Calculated properties

Calculations on Mg5Zr3 [I4/mmm] with DFT (r2SCAN) yield a V/N of 22 Å^3/atom.
With rSCAN, we obtain for the vanadium boride V₃B₄ [Immm] (P = 6 GPa) a density of states within about 0.2 eV of the Fermi energy of 0.378 states/eV per atom.
Calculations on Au₂Pb₅ intermetallic [R-3m] (P = 1 GPa) with DFT (LDA) yield a density of states within about 0.2 eV of the Fermi energy of 0.528 states/eV per atom.
With DFT (LDA), we obtain for the strontium scandium oxide Sr₂Sc₂O₅ [P4/mmm] (ε_[100] = -2%, uniaxial) an average electron effective mass of 0.75 m₀.
With EAM (force field), we obtain for PdCu4 [Immm] a V/N of 13 Å^3/atom. In the lab, PdCu4 (P42/m) shows a volume of 12.44 Å³/atom (diffraction).
With hybrid DFT (HSE06), we obtain for Ge3Si3C2 [Pmm2] (-3.6% uniaxial strain along [001], other dimensions held) a calculated Eg of 0.4 eV.
Calculations on Zr2MoGe2 [P4/mbm] with PET-OMAD-S (machine-learned potential) yield a frequency of the lowest Γ-point optical mode (negative values denote imaginary frequencies) of 94.21 cm⁻¹.
With MACE-MPA-0 (machine-learned potential), we obtain for CrPt₉Ag₂ intermetallic [P4/mmm] a formation energy per atom of -0.1 eV per atom.
With HSEsol, we obtain for SrPbV2O8 [P-3] a calculated smallest valence-to-conduction band gap at the same k-point of 3.872 eV.
With PBEsol+D3(BJ), we obtain for CeCu2Si2 [I4/mmm] a density of states within about 0.2 eV of the Fermi energy of 1.092 states/eV per atom.
With hybrid DFT (HSE06), we obtain for 3R-CuInO₂ (applied [1-100]–[11-20] shear of +3%) (remark: doubtful: the k-points may have missed a band edge, or a crossing of bands) a calculated Eg of 1.7 eV.
Calculations on Mo₄Rh₈Co₃Ni intermetallic [Cm] (biaxial ε∥ = +2%, (010) plane) with DFT (PBEsol) yield an a-axis length of 10.86 Å, a length of lattice vector b of 8.336 Å, a c-axis length of 5.466 Å, a crystal density of 11.19 g/cc, an average nearest-neighbor distance ⟨dNN⟩ of 2.590 Å and a shortest Mo–X distance (X in the first shell) of 2.568 Å.
With r²SCAN+D3(BJ), we obtain for C₁₄H₈O₂ [P2₁/c] (P = 1.5 GPa) (remark: doubtful) a hole effective mass mh* harmonically averaged over directions of 2.631 m₀.
Calculations on the zirconium boride ZrB [Pnma] with DFT (PBEsol) yield a bulk modulus B of 179 GPa.
Calculations on Ti₂W₃Ni intermetallic [C2] (P = 8 GPa) with MACE-MPA-0 (machine-learned potential) (remark: doubtful) yield a V/N of 15 Å^3/atom.
With DFT (r2SCAN), we obtain for Ti5Co6Ni [Immm] (+0.75% shear strain between [010] and [100]) an average nearest-neighbor distance ⟨dNN⟩ of 2.452 Å, a shortest Co–X distance (X in the first shell) of 2.412 Å and a distance from cobalt to the furthest atom in its first coordination sphere of 2.914 Å.
With RPA@r²SCAN, we obtain for Ti₂PtAl₃ intermetallic [R-3m] a formation energy per atom of -0.7 eV per atom.
With PET-MAD-S 1.6 (machine-learned potential), we obtain for BaLuTe₂Br [P4/mmm] a frequency of the lowest Γ-point optical mode (negative values denote imaginary frequencies) of -39.55 cm⁻¹.
Calculations on KTlMnSnI₆ [R3] with PET-OMat-S (machine-learned potential) yield a shear modulus (VRH average) of 5.42 GPa, a Hill-averaged Young's modulus of 14.72 GPa, a single-crystal elastic constant C11 of 25.03 GPa, a single-crystal elastic constant C12 of 14.98 GPa, a single-crystal elastic constant C13 of 13.38 GPa and a single-crystal elastic constant C33 of 21.76 GPa.
With hybrid DFT (HSE06), we obtain for YBO₂Se [Cmc2₁] (ε_[010] = +2.4%, uniaxial) (remark: doubtful) a hole effective mass mh* harmonically averaged over directions of 0.683 m₀.
With HSE06+D3(BJ), we obtain for CBr3F [Pnma] (at 1.5 GPa) a calculated Eg of 4.7 eV.
With DFT (PBEsol), we obtain for the chromium zirconium sulfide Cr₂ZrS₄ [C2/m] (alternating spin-up and spin-down (001) planes) a maximum local spin moment of 2.375 μB and an energy relative to the FM-initialized state of -27.15 meV per Cr atom.
Calculations on the cadmium aluminum oxide CdAl₂O₄ [Imma] with DFT (PBEsol) yield a polycrystalline transverse sound velocity of 4.016 km s⁻¹ and a θD^el of 609.3 K.
Calculations on the lead bismuth iodide Pb₂BiI [R-3m] with MACE-MPA-0 (machine-learned potential) yield a V/N of 39 Å^3/atom.
Calculations on ZrRuOsAl intermetallic [F-43m] with DFT (PBEsol) yield a bulk modulus B of 221 GPa.
Calculations on InAg2Sb [P4/mmm] with WC yield a density of states within about 0.2 eV of the Fermi energy of 0.462 states/eV per atom and an average electron speed at the Fermi level of 8.751 10⁵ m/s.
With DFT (LDA), we obtain for Cs₄Ca₂Cl₄IBr₃ [Amm2] (ε_[010] = +1%, uniaxial) a calculated Eg of 4.1 eV.
Calculations on Cu2InAlO4 [P2/m] (+0.5% biaxial strain in the (100) plane) with r²SCAN+D4 (remark: doubtful) yield a hole effective mass mh* harmonically averaged over directions of 1.190 m₀.
With hybrid DFT (HSE06), we obtain for Rh₂Al₃ intermetallic [I4/mmm] a density of states within about 0.2 eV of the Fermi energy of 0.374 states/eV per atom.
With HSE06+D3(BJ), we obtain for Mg₄Se₂I₃Br [Cm] a calculated Eg of 3.4 eV.
With DFT (r2SCAN), we obtain for Cu₂MnSiSSe₃ [Cm] a calculated Eg of 1.0 eV.
With PET-MAD-S 1.6+D3(BJ) (machine-learned potential), we obtain for the rubidium cadmium indium chloride RbCdInCl₆ [P312] a V/N of 31 Å^3/atom.